First-principles data

formula  symmetry  case  measured  functional  calculated Eg^dir [eV]
Sn2CO6  No. 21  -  -  HSE06@PBE  3.370
In3Se2S  Cm  -1.5% biaxial strain in the (001) plane  -  PBE+D3(BJ)  0.715
α-quartz silica  -  -1.2% uniaxial strain parallel to [0001]  unstrained SiO2 (P42/mnm): optical gap 8.75 eV (single crystal, 290 K, optical absorption threshold)  HSE06@PBE  7.995
Na2IBr  P4/mmm  -  -  revPBE  4.068